Computed values

With hybrid DFT (HSE06), we obtain for Ga2Te5 (I4/m) a theoretical Eg of 1.51 eV. As measured, Ga2Te5 (I4/m) has a smallest direct gap of 1.36 eV (film, optical absorption corrected for scattering).
With hybrid DFT (HSE06), we obtain for CsSc(SeO3)2 (P63mc) a theoretical Eg of 5.79 eV. Measurements on CsSc(SeO3)2 (Pnma) find an optical gap of 5.2 eV (298 K, UV-vis diffuse reflectance).
Calculations on Zn2TiO4 (C2/m) with hybrid DFT (HSE06) yield a theoretical Eg of 4.02 eV. In experiments on Zn2TiO4 (cubic inverse spinel, Fd-3m), the optical gap is 3.56 eV (direct Tauc plot, phase assigned within multiphase powder, diffuse reflectance Tauc plot).
Calculations on HoNbB4 (Pbam) with DFT (r2SCAN) (remark: 4f levels left out) yield a theoretical Eg of 0.00 eV.
With an optimally tuned hybrid with spin-orbit coupling, we obtain for Ag2ZnIn2S5 (Cm) a theoretical Eg of 1.63 eV.
Calculations on ZnAlAsSe (R3m) with hybrid DFT (HSE06) yield a theoretical Eg of 2.36 eV.
With DFT (r2SCAN), we obtain for Ti5N4 (C2/m) a theoretical Eg of 0.00 eV.
Calculations on CoP2 (P21/c) with hybrid DFT (HSE06) yield a theoretical Eg of 0.77 eV. Experimentally, it has a band gap of 0.34 eV (powder, temperature dependence of resistivity).
With DD-r2SCANH with spin-orbit coupling, we obtain for ordered ZnTe0.5S0.5 (Cm) a theoretical Eg of 2.35 eV. Experiment gives ZnTe0.5S0.5 (alloy) a band gap of 2.36 eV.
Calculations on TiNi15Si24 (P3m1) with DFT (r2SCAN) yield a theoretical Eg of 0.00 eV.
With hybrid DFT (HSE06), we obtain for IrSi3P3 (P1) a theoretical Eg of 1.50 eV. When IrSi3P3 (Cm) is measured, the smallest direct gap is 1.8 eV (powder, diffuse reflectance).
With an optimally tuned hybrid with spin-orbit coupling, we obtain for YSb3S6 (P21/m) a theoretical Eg of 1.55 eV.
With hybrid DFT (HSE06), we obtain for LiNiPO4 (Pnma) a theoretical Eg of 5.57 eV. Experiment gives LiNiPO4 (Pnma) an optical gap of 5.1 eV (powder, main absorption edge in diffuse reflectance).
Calculations on Fe4Ti2O9 (P-3) with hybrid DFT (HSE06) yield a theoretical Eg of 1.11 eV.
With DFT (r2SCAN), we obtain for Y6Te2S3 (C2/m) a theoretical Eg of 0.00 eV.
With hybrid DFT (HSE06), we obtain for Nb2OF8 (P2/c) a theoretical Eg of 6.38 eV.